Calculated properties

* Sc4AlRu3 (space group Im-3m): PBEsol average volume per atom 16.5 Å³/atom
* α-MoO3 (space group Pnma): rev-vdW-DF2 average volume per atom 12.8 Å³/atom; vs observed: volume 12.69 Å³/atom (diffraction)
* AlPO4 (space group P2_1): PBEsol average volume per atom 15.7 Å³/atom; vs observed: AlPO4 (P3221): volume 12.88 Å³/atom (298 K, diffraction)
* IrCuAl2 (space group Cmme): PET-OMat-S (machine-learned potential) average volume per atom 13.6 Å³/atom
* In2Te5 (space group I4/m): SevenNet-l3i5 (machine-learned potential) average volume per atom 37.5 Å³/atom; vs observed: In2Te5 (C2/c): volume 35.19 Å³/atom (diffraction)
* GaP: PBE average volume per atom 20.9 Å³/atom; vs observed: volume 20.24 Å³/atom (diffraction)
* Ga3As2Sb (space group Imm2): PET-OMat-S+D3(BJ) (machine-learned potential) average volume per atom 24.8 Å³/atom
* GeSiO4 (space group Pc): MACE-MPA-0+D3(BJ) (machine-learned potential) average volume per atom 15.2 Å³/atom
* hcp Li (space group P63/mmc): r²SCAN average volume per atom 21.1 Å³/atom; vs observed: volume 21.34 Å³/atom (78 K, diffraction)
* rutile SnO2 (space group P4_2/mnm): MACE-MPA-0+D3(BJ) (machine-learned potential) average volume per atom 12.3 Å³/atom; vs observed: volume 11.92 Å³/atom (diffraction)
* Sb2Se3 (space group C2/m): PBEsol+D3 average volume per atom 26.0 Å³/atom; vs observed: Sb2Se3 (Pnma): volume 27.09 Å³/atom (diffraction)
* BaZrAl4Si2Ge2 (space group P2/m): MACE-MPA-0 (machine-learned potential) average volume per atom 21.4 Å³/atom
* CsAg3S2 (space group C2/m): r²SCAN average volume per atom 24.4 Å³/atom; vs observed: volume 24.09 Å³/atom (diffraction)
* Al5GaAs6 (space group P31m): PBEsol average volume per atom 23.0 Å³/atom
* InGaSeTe (space group R3m): PET-OMAD-S+D3(BJ) (machine-learned potential) average volume per atom 27.5 Å³/atom
* AgW3 (space group Fm-3m): vdW-DF-cx average volume per atom 16.1 Å³/atom
* Ti3Co2NiSiGe2 (space group Pm): PBE average volume per atom 13.6 Å³/atom
* B11 TiCu: r²SCAN average volume per atom 14.2 Å³/atom; vs observed: volume 14.22 Å³/atom (diffraction)
* AlGaO3 (space group Pm): MACE-MPA-0+D3(BJ) (machine-learned potential) average volume per atom 9.8 Å³/atom
* corundum-type In2O3 (space group R-3c): SevenNet-l3i5 (machine-learned potential) average volume per atom 13.3 Å³/atom; vs observed: volume 12.61 Å³/atom (diffraction)
* bct Sn (space group I4/mmm): MACE-MPA-0 (machine-learned potential) (remark: doubtful: it relaxed to a cell whose proportions differ from the given one's by over 8%) average volume per atom 27.5 Å³/atom; vs observed: volume 29.51 Å³/atom (diffraction)
* Ni2GaAs (space group Pmc21): PET-OMat-S (machine-learned potential) average volume per atom 13.8 Å³/atom
* PtNiSi2 (space group P4mm): PET-MAD-S 1.6 (machine-learned potential) average volume per atom 13.1 Å³/atom
* LaYN2 (space group P4/mmm): PBE average volume per atom 16.8 Å³/atom